Calculated properties

Formula; Symmetry; Functional; Elastic Debye temperature [K]; experiment
Cu5 Pd6 V1; Cmmm; PBEsol; 349.1; -
Ge1 Sc5 Se5; C2/m; PBEsol; 376.8; -
KNaTaNbO6; Pmmm; SevenNet-0 (machine-learned potential); 600.4; -
Be1 H1 Sb1 Sr1; P3m1; PBEsol; 365.2; -
ordered Al1.5In0.5O3; C2/m; SevenNet-0 (machine-learned potential); 586.9; -
Fe1 Ge1; Pm-3m; r²SCAN; 345.6; Fe1 Ge1 (cubic B20, P213): Debye temperature 390 K (single crystal, calorimetric, low-temperature specific heat)
In3 Sn4 Ti4 Tl1; Cm; PET-OMat-S (machine-learned potential); 259.4; -
Cr1 Pt5; Cm; PET-OMat-S (machine-learned potential); 243.2; -